Simulation summary

Task: estimate the HSE06 result for the gallium aluminum bismuth antimonide Ga3Al2Bi4Sb (P1).
Answer: average volume per atom 31.4 Å³/atom

Task: estimate the WC result for stannite SnCu2BeSe4 (I-42m) (remark: doubtful: it includes the strain energy of another functional's geometry).
Answer: E_form -0.38 eV per atom

Task: estimate the HSE06 result for Cu2Co2PtNi (P4/mmm).
Answer: computed bandgap energy 0.00 eV

Q: What does r²SCAN give for AgCuTlInSe4 (I-4)?
A: The maximum phonon frequency at Γ (simulation cell) is 209.1 1/cm and the mixing energy relative to AgCuIn2Se4 and AgCuTl2Se4 in the I-42m structure is 0.319 meV atom⁻¹.

Q: What does GGA-PBEsol give for the Ba-Au-Sn compound Ba2Au2Sn (Immm) (+3% biaxial strain in the (100) plane, other dimensions held)?
A: The lowest zone-centre optic mode frequency (negative when imaginary) is 49.42 1/cm.

Q: What does r²SCAN give for the Ni-In-Bi compound NiInBi (P6_3mc)?
A: The average volume per atom is 22.3 Å³/atom.

Q: What does LDA give for ZrPt2Ge3 (Pm)?
A: The mean density of states in a window of roughly ±0.2 eV centred on E_F is 0.576 states/eV per atom.

Q: What does HSE06 give for the rubidium manganese iodide Rb2MnI4 (I4/mmm) (-1.5% biaxial strain in the (001) plane)?
A: The maximum phonon frequency at Γ (simulation cell) is 158.1 1/cm, the max. atomic spin moment m_s is 4.652 Bohr magnetons, the energy difference ΔE with respect to the unstrained lattice is 1.536 meV atom⁻¹ and the mean in-plane normal stress in the tension-positive convention is -0.383 GPa.

Q: What does r²SCAN give for VN (P-62m)?
A: The average volume per atom is 9.2 Å³/atom.
When VN (Fm-3m) is measured, the volume is 8.79 Å³/atom (diffraction).

Task: estimate the r2SCAN+D3(BJ) result for ordered ScAl0.5In0.5O3 (P2_1/c) (remark: doubtful).
Answer: harmonic mean of the directional hole effective masses 2.608 m_0

Task: estimate the r²SCAN result for LaScAsTe (R3m).
Answer: mean density of states in a window of roughly ±0.2 eV centred on E_F 0.672 states/eV per atom, Fermi-surface average of v_F 2.919 10⁵ m/s, isotropically averaged Drude plasma energy 2.682 eV, ħω_p,ab 3.110 eV, c-axis unscreened plasma energy 1.495 eV and directionally averaged resistivity–mean free path product 23.04 10⁻¹⁶ Ω m²

Task: estimate the BLYP result for InTe (Fm-3m) (-3% uniaxial strain along [111]).
Answer: average volume per atom 33.8 Å³/atom
Experimentally, unstrained InTe (Fm-3m) has a volume of 29.22 Å³/atom (diffraction).

Task: estimate the r²SCAN result for the V-Co-Zn compound VCo2Zn (P4/mmm).
Answer: average volume per atom 11.5 Å³/atom

Task: estimate the GGA-PBEsol result for the titanium ruthenium aluminum nitride Ti3RuAl2N2 (P3m1).
Answer: lowest zone-centre optic mode frequency (negative when imaginary) 85.62 1/cm, phonon-limited basal-plane resistivity at room temperature 79.86 micro-ohm cm, c-axis ρ_e-ph at room temperature 221.6 micro-ohm cm, λ_e-ph 1.000 and electronic mean free path ℓ at room temperature 2.311 nm

Q: What does MS-PBEl give for Cs2SbOF5 (I4mm)?
A: The computed minimum vertical band gap is 3.604 eV.

Task: estimate the r²SCAN result for BaCu2SiTe3Se (Cm).
Answer: lowest zone-centre optic mode frequency (negative when imaginary) 24.01 1/cm

Task: estimate the r²SCAN result for GaAl6BN8 (P-4m2).
Answer: average volume per atom 9.9 Å³/atom

Task: estimate the r²SCAN result for the strontium lanthanum niobium oxide Sr2LaNbO6 (C2/m).
Answer: mean bond length at the Sr site for 5-fold coordination 2.562 Å

Q: What does HSE06 give for Ir4As4Se3S (R3)?
A: The lowest zone-centre optic mode frequency (negative when imaginary) is 123.0 1/cm.

Task: estimate the MACE-MPA-0 (machine-learned potential) result for TiSiC2 (P-4m2) (+2% uniaxial strain along [001]).
Answer: lowest zone-centre optic mode frequency (negative when imaginary) 112.8 1/cm

Task: estimate the r²SCAN result for RbNaH2I4 (I222).
Answer: E_form -0.90 eV per atom

Q: What does HSE06 give for Ba2TiS2Te2 (I4/mmm)?
A: The mean density of states in a window of roughly ±0.2 eV centred on E_F is 0.032 states/eV per atom.

Task: estimate the HSE06 result for the Zr-Nb-V compound ZrNbV4 (F-43m).
Answer: computed bandgap energy 0.00 eV

Q: What does r²SCAN give for the lanthanum nickel arsenide LaNiAs (I4_1md) (remark: without LO-TO splitting)?
A: The highest Γ-point phonon frequency is 240 1/cm.